{"compound": "SnPtS4 (tin platinum sulfide)", "space_group": "Imma", "system": "[100]–[010] shear strain: +4.5%", "method": "DFT (PBEsol)", "remark": "doubtful", "mean electron mass [electron masses]": 0.45}
{"compound": "cubic strontium titanate", "system": "+1.6% (001) biaxial strain", "method": "rigid-ion Morse (force field)", "energy relative to the unstrained cell [meV/atom]": 4.699, "mean in-plane stress, positive in tension [GPa]": 3.800}
{"compound": "Pb3SeTe2", "space_group": "P-3m1", "method": "DFT (PBEsol)", "lowest optical phonon at the zone centre (negative if imaginary) [cm⁻¹]": 45.23}
{"compound": "bismuth (Bi)", "space_group": "Pmma", "system": "initial space group P2/m", "method": "DFT (PBEsol)", "mean Fermi velocity [10⁵ m/s]": 15.12, "energy relative to the Pmma structure [meV/atom]": 0.000}
{"compound": "Hf-Zr-Al-Pb compound Hf3Zr3AlPb", "space_group": "R-3", "method": "LAK", "density of states within about 0.4 eV of the Fermi level [states/eV per atom]": 1.028}
{"compound": "anti-CdI2-type tantalum hemicarbide", "method": "DFT (PBE)", "density of states at the Fermi level [states/eV per atom]": 0.233, "mean Fermi velocity [10⁵ m/s]": 4.290}
{"compound": "cubic CsHgCl3", "space_group": "Pm-3m", "method": "PBE+D3(BJ)", "volume [Å³ per atom]": 30.3, "experimental value": "volume = 32.20 Å³/atom (diffraction)"}
{"compound": "fluorite-type CoSi2", "space_group": "Fm-3m", "method": "PW91", "density of states within about 0.2 eV of the Fermi level [states/eV per atom]": 0.358, "mean Fermi velocity [10⁵ m/s]": 7.266, "shear modulus (Hill average) [GPa]": 65.24, "Young's modulus (Hill average) [GPa]": 173.4, "elastic constant C11 [GPa]": 230.3, "elastic constant C12 [GPa]": 138.6, "experimental value": "Young's modulus = 160 GPa, C11 = 225 GPa (single crystal, 298 K, ultrasonic), C12 = 138 GPa (single crystal, 298 K, ultrasonic)"}
{"compound": "Pt-Cd compound Pt3Cd4", "space_group": "C2/m", "system": "-1.5% equibiaxial strain in (001), other strain components zero", "method": "DFT (PBE)", "density of states at the Fermi level [states/eV per atom]": 0.409, "energy relative to the unstrained cell [meV/atom]": 4.846, "mean in-plane stress, positive in tension [GPa]": -2.651}
{"compound": "CuPt-ordered GaAlAs2", "space_group": "R3m", "method": "SevenNet-0 (machine-learned potential)", "remark": "without LO-TO splitting", "top optical phonon [cm⁻¹]": 293}
{"compound": "W3MoSe8 (tungsten molybdenum selenide)", "space_group": "Pmm2", "system": "ε_[010] = +1.5%, uniaxial", "method": "PBE+D3(BJ)", "hole mass (harmonic mean over directions) [m_e]": 0.925, "energy relative to the unstrained cell [meV/atom]": 0.731, "uniaxial stress, positive in tension [GPa]": 0.863}
{"compound": "Hf3Ti2N5 (hafnium titanium nitride)", "space_group": "R-3m", "system": "ε_[11-20] = +0.5%, uniaxial", "method": "DFT (PBE)", "volume [Å³ per atom]": 11.0}